Computed values

crystal	symmetry	functional	formation enthalpy [eV per atom]	experiment
F1 O1 Y1	Fddd	DFT (r2SCAN)	-4.14	F1 O1 Y1 (R-3m): formation enthalpy = -1235 kJ/mol, or -4.266 eV/atom (powder, 298 K, oxide melt drop solution calorimetry)
SrCa2V2O8	R-3	DFT (r2SCAN)	-3.12	-
Li2S2O7	Pnma	DFT (r2SCAN)	-1.77	-
Cs1 Fe2 Se3	Cmcm	r2SCAN+rVV10	-0.82	-
Mg1 O5 Ti2	Cmc2<sub>1</sub>	DFT (r2SCAN)	-3.25	Mg1 O5 Ti2 (Cmcm): formation enthalpy = -2509 kJ/mol (298 K, NIST-JANAF thermochemical tables)
K1 Mn1 P1	P4/nmm	DFT (r2SCAN)	-0.70	-
Ag1 S2 Tm1	I4<sub>1</sub>md	DFT (r2SCAN)	-1.55	-
NpH3CPO5	P-1	r2SCAN+rVV10	-1.82	-